DFT results

Calculations on Mg2HgO3 (C2/c) with PET-OMat-S+D3(BJ) (machine-learned potential) (remark: without LO-TO splitting) yield a top zone-centre optical mode of 510 cm⁻¹. Calculations on SrPdZn3 (I4mm) with PET-OMat-S (machine-learned potential) (remark: without LO-TO splitting) yield a top zone-centre optical mode of 176 cm⁻¹. With GGA-PBEsol, we obtain for monoclinic Ga2S3 (under biaxial strain of +2.4% in the (001) plane) (remark: without LO-TO splitting) a top zone-centre optical mode of 389 cm⁻¹. In experiments on unstrained Ga2S3 (Cc), the highest zone-centre phonon is 411 cm⁻¹ (powder, infrared spectroscopy). Calculations on Cs4ZnSb2 (R-3m) (on the lattice of Fr4ZnSb2) with HSE (remark: without LO-TO splitting) yield a top zone-centre optical mode of 267 cm⁻¹. With SevenNet-l3i5 (machine-learned potential), we obtain for Re3SnGe2 (P6/mmm) (remark: without LO-TO splitting) a top zone-centre optical mode of 247 cm⁻¹. Calculations on La2Mn2O3Te2 (Immm) with PET-OMat-S (machine-learned potential) (remark: without LO-TO splitting) yield a top zone-centre optical mode of 416 cm⁻¹. With r²SCAN, we obtain for Au2ZnSnSeTe3 (Cm) (remark: without LO-TO splitting) a top zone-centre optical mode of 191 cm⁻¹. With SevenNet-l3i5 (machine-learned potential), we obtain for EuAg2Zn2 (I4/mmm) (remark: without LO-TO splitting) a top zone-centre optical mode of 175 cm⁻¹. Calculations on Y2Ni2Sn (Immm) with r²SCAN (remark: without LO-TO splitting) yield a top zone-centre optical mode of 203 cm⁻¹. With GGA-PBEsol, we obtain for YN (P63/mmc) (under +3% shear between [1-100] and [11-20]) (remark: without LO-TO splitting) a top zone-centre optical mode of 438 cm⁻¹. Calculations on KSe (P63/mmc) (on the lattice of KTe) with HSE (remark: without LO-TO splitting) yield a top zone-centre optical mode of 260 cm⁻¹. With GGA-PBEsol, we obtain for K2ZnCl4 (I4/mmm) (lattice parameters set to Rb2ZnCl4 values) (remark: without LO-TO splitting) a top zone-centre optical mode of 218 cm⁻¹.